Simulation summary

When AgRb4CsO2Te (P4/mmm, #123) is calculated with GAM, the volume is 37.8 Å³ per atom.

When V4WC5 (P-6m2, #187) is calculated with r²SCAN, the volume is 9.5 Å³ per atom.

When disilver telluride (P212121, #19) is calculated with PBEsol, the volume is 22.1 Å³ per atom. When Ag2Te (P21/c) is measured, the volume is 22.61 Å³/atom (diffraction).

When CaCuTeF (P4/nmm) is calculated with r²SCAN, the volume is 18.8 Å³ per atom.

When GaNi6Ta (P4/mmm, #123) is calculated with MACE-MPA-0 (machine-learned potential), the volume is 11.9 Å³ per atom.

When TiSrBaTe2Se2 (P21, #4) is calculated with PBE0+SOC, the volume is 34.6 Å³ per atom.

We ran MACE-MPA-0 (machine-learned potential) on V3CoIr2 (C2/m) and found that its volume is 13.2 Å³ per atom.

When Sb2S2Se (R-3m, #166) (-0.75% equibiaxial strain in (0001)) is calculated with HSE06+D3, the volume is 25.1 Å³ per atom.

When Zn4Ca3BaGe4 (C2/m, #12) (-2.4% axial strain in the [001] direction) is calculated with PBEsol, the volume is 22.2 Å³ per atom.

We ran PET-OMAD-S (machine-learned potential) on GaSrSi (P-6m2, #187) and found that its volume is 23.1 Å³ per atom.

We ran HSE06 on RhCu2Al (I4/mmm) and found that its volume is 12.8 Å³ per atom.

We ran vdW-DF-C09 on CuRhIrTi (Pmmm, #47) and found that its volume is 13.4 Å³ per atom.

When Al4InSbAs4 (Imm2, #44) (+1.5% equibiaxial strain in (001)) is calculated with r²SCAN, the volume is 25.5 Å³ per atom.

We ran HSE06 on AlGa2Sc2As5 (I-4m2, #119) and found that its volume is 25.2 Å³ per atom.

When TaNb2Au6 (R-3m) (at 2 GPa) is calculated with PBEsol, the volume is 16.7 Å³ per atom.

When Zn3CdO4 (P-4m2, #115) is calculated with HSE06, the volume is 12.9 Å³ per atom.

We ran vdW-DF2 on VNO2F6 (Cmmm, #65) (at a pressure of 3 GPa) and found that its volume is 11.3 Å³ per atom.

When In2Cu (R-3m, #166) is calculated with HSE06, the volume is 21.3 Å³ per atom.

When silver gallium ditelluride (P-4m2, #115) is calculated with LDA, the volume is 29.1 Å³ per atom. In experiments on AgGaTe2 (I-42d), the volume is 29.51 Å³/atom (diffraction).

When KAsTe2 (R3m, #160) is calculated with PBEsol+D3(BJ), the volume is 30.3 Å³ per atom.

When GaTi3C (Cmcm, #63) (-2.4% axial strain in the [001] direction) is calculated with r2SCAN+SOC, the volume is 13.9 Å³ per atom.

We ran LDA on NaMg4SbBi2 (P4/mmm) and found that its volume is 28.9 Å³ per atom.

We ran PBEsol on CsFr3Br4I4 (Amm2, #38) and found that its volume is 48.1 Å³ per atom.

When MgZrRh (P4/nmm) is calculated with PET-OMat-S (machine-learned potential), the volume is 18.4 Å³ per atom.